hexagonal Ba2Hf2P3Cl3 (P-6m2), -3% biaxial strain in the (0001) plane
functional: PBEsol
volume: 23 Å³/atom

orthorhombic RuNbO4 (Cmmm)
functional: PET-OMat-S (machine-learned potential)
volume: 12 Å³/atom

InGa2AlAs4 (R3m), -1% uniaxial strain along [0001]
functional: PET-MAD-S 1.6 (machine-learned potential)
volume: 24 Å³/atom

TiSSe (P-3m1)
functional: GFN1-xTB (tight binding)
remark: doubtful: it relaxed to a cell whose proportions differ from the given one's by over 8%
volume: 18 Å³/atom

InAl2P3 (P3m1), at 6 GPa
functional: PBE+D3(BJ)
volume: 21 Å³/atom

trigonal YScIn2Al2N6 (P3m1)
functional: PET-OMAD-S+D3(BJ) (machine-learned potential)
volume: 11 Å³/atom

monoclinic In2AlPSb2 (Cm)
functional: PET-OMAD-S (machine-learned potential)
volume: 29 Å³/atom

tetragonal ZrTiO4 (zirconium titanate) (I-4m2), +1.6% biaxial strain in the (001) plane
functional: rigid-ion Morse (force field)
volume: 13 Å³/atom

Fe2Ni (I4/mmm), +0.8% biaxial strain in the (001) plane
functional: MACE-MPA-0 (machine-learned potential)
volume: 12 Å³/atom

tetragonal CoRu3Ni2Si3 (I-4m2)
functional: PET-OMat-S (machine-learned potential)
volume: 14 Å³/atom

double perovskite Ba2CdOsO6
functional: PBE
volume: 15 Å³/atom

Nb4C3Si (P63/mmc), -2% uniaxial strain along [0001]
functional: PBEsol
volume: 12 Å³/atom

monoclinic Na2H2OS (Pm), -0.8% uniaxial strain along [001]
functional: PBEsol
volume: 14 Å³/atom

trigonal SnGe9Si6 (P3m1), +0.5% uniaxial strain along [0001]
functional: PET-MAD-S 1.6 (machine-learned potential)
volume: 23 Å³/atom

orthorhombic YGe3 (Cmcm), -3% biaxial strain in the (001) plane
functional: r²SCAN
volume: 20 Å³/atom

monoclinic ScAlO3 (scandium orthoaluminate) (C2/m)
functional: rigid-ion Morse (force field)
volume: 11 Å³/atom
expt.: ScAlO3 (Pnma): volume 9.30 Å³/atom (diffraction)